DFT results

## Cs2TaNbO6 in Fm-3m
MACE-MPA-0 (machine-learned potential) results
remark: without LO-TO splitting
highest zone-center phonon: 735 cm-1

## Al2NP in R3m, +1% uniaxial strain along [1-100]
DFT-r2SCAN results
remark: without LO-TO splitting
highest zone-center phonon: 662 cm-1

## BAl3N4 in Pmm2
DFT-r2SCAN results
remark: without LO-TO splitting
highest zone-center phonon: 914 cm-1

## CoCu2 in Fm-3m, cubic
DFT (LDA) results
remark: without LO-TO splitting
highest zone-center phonon: 275 cm-1

## strontium yttrium ruthenate in R-3, rhombohedral
MACE-MPA-0 (machine-learned potential) results
remark: without LO-TO splitting
highest zone-center phonon: 729 cm-1

## indium monoselenide, atomically thin sheet
PET-OMat-S (machine-learned potential) results
remark: without LO-TO splitting
highest zone-center phonon: 216 cm-1

## antifluorite Mg2Ge in Fm-3m, on the lattice of Mg2Si
DFT-PBEsol results
remark: without LO-TO splitting
highest zone-center phonon: 260 cm-1

## Si2GeSn in P3m1, trigonal, +2% biaxial strain in the (0001) plane, other dimensions held
GFN1-xTB (tight binding) results
remark: without LO-TO splitting
highest zone-center phonon: 358 cm-1

## barium antimonate in P-31m, trigonal, -1.2% biaxial strain in the (0001) plane
DFT-PBE results
remark: without LO-TO splitting
highest zone-center phonon: 626 cm-1

## Cu3Mg2CdAs4 in P-42m, tetragonal
PET-OMat-S (machine-learned potential) results
remark: without LO-TO splitting
highest zone-center phonon: 256 cm-1

## Mg2Co3Ni3C2 in P-4m2, tetragonal
PET-OMat-S (machine-learned potential) results
remark: without LO-TO splitting
highest zone-center phonon: 678 cm-1

## tetragonal lead titanate
DFT (LDA) results
remark: without LO-TO splitting
highest zone-center phonon: 659 cm-1
observed: highest zone-centre phonon = 794 cm⁻¹ (tetragonal, single crystal, A1(LO3) mode, Raman)

## carbon in R-3m, rhombohedral, -0.8% biaxial strain in the (0001) plane
GFN1-xTB (tight binding) results
remark: without LO-TO splitting
highest zone-center phonon: 1555 cm-1
observed: unstrained C (diamond, Fd-3m): highest zone-centre phonon = 1332 cm⁻¹ (single crystal, Raman)

## Zn5S2SeTe2 in I-4m2
DFT (LDA) results
remark: without LO-TO splitting
highest zone-center phonon: 324 cm-1

## Ti3Pt2CuAl6 in Imm2, orthorhombic
EAM (force field) results
remark: without LO-TO splitting
highest zone-center phonon: 304 cm-1

## hcp silver in P6_3/mmc, hexagonal, +2.4% biaxial strain in the (10-10) plane, other dimensions held
SCC-DFTB (tight binding) results
remark: without LO-TO splitting
highest zone-center phonon: 103 cm-1

## aluminum nitride in F-43m, cubic, -1% biaxial strain in the (111) plane
DFT-PBE results
remark: without LO-TO splitting
highest zone-center phonon: 655 cm-1
observed: AlN (F-43m): highest zone-centre phonon = 646 cm⁻¹ (film, infrared spectroscopic ellipsometry)

## chromium disilicide in P6_422, hexagonal
SevenNet-0 (machine-learned potential) results
remark: without LO-TO splitting
highest zone-center phonon: 357 cm-1
observed: highest zone-centre phonon = 456 cm⁻¹ (the highest Raman-active mode, at 295 K, by Raman spectroscopy, on a single crystal)

## Ba2ZrTiO6 in Fm-3m, started as R3m
DFT-PBEsol results
remark: without LO-TO splitting
highest zone-center phonon: 770 cm-1

## Mg6AuPd in P4/mmm, tetragonal
EAM (force field) results
remark: without LO-TO splitting
highest zone-center phonon: 305 cm-1

## L12 Pt3Zn in Pm-3m
PET-OMat-S (machine-learned potential) results
remark: without LO-TO splitting
highest zone-center phonon: 183 cm-1

## L1₀-ordered AuAg
MACE-MPA-0 (machine-learned potential) results
remark: without LO-TO splitting
highest zone-center phonon: 138 cm-1

## SrTi2SnO6 in Fm-3m, cubic
MACE-MPA-0 (machine-learned potential) results
remark: without LO-TO splitting
highest zone-center phonon: 797 cm-1

## rutile-type iridium oxide, -2% uniaxial strain along [001]
DFT-PBEsol results
remark: without LO-TO splitting
highest zone-center phonon: 753 cm-1
observed: unstrained IrO2 (rutile, P42/mnm): highest zone-centre phonon = 752 cm⁻¹ (Raman scattering)

## CsLiH4SO5 in Cm, monoclinic, -3% biaxial strain in the (001) plane
DFT-PBE results
remark: without LO-TO splitting
highest zone-center phonon: 3316 cm-1

## ZrGeTe in P4/nmm, tetragonal
PET-OMat-S+D3(BJ) (machine-learned potential) results
remark: without LO-TO splitting
highest zone-center phonon: 242 cm-1

## Pb2HfTiO6 in Pmm2, orthorhombic
MACE-MPA-0 (machine-learned potential) results
remark: without LO-TO splitting
highest zone-center phonon: 690 cm-1

## ScInAl2N4 in I-4, tetragonal, +2% biaxial strain in the (001) plane, other dimensions held
DFT-PBE results
remark: without LO-TO splitting
highest zone-center phonon: 623 cm-1

## lanthanum niobate in P-4m2, tetragonal
DFT-r2SCAN results
remark: without LO-TO splitting
highest zone-center phonon: 642 cm-1
observed: LaNbO4 (C2/c): highest zone-centre phonon = 803 cm⁻¹ (at room temperature, by Raman spectroscopy, on a polycrystal)

## Sr2HfPbO6 in C2/m
DFT (LDA) results
remark: without LO-TO splitting
highest zone-center phonon: 751 cm-1

## CdAl2 in P-3m1, trigonal
DFT-r2SCAN results
remark: without LO-TO splitting
highest zone-center phonon: 281 cm-1

## ZnPdO2 in Pmna, orthorhombic
DFT-PBE results
remark: without LO-TO splitting
highest zone-center phonon: 596 cm-1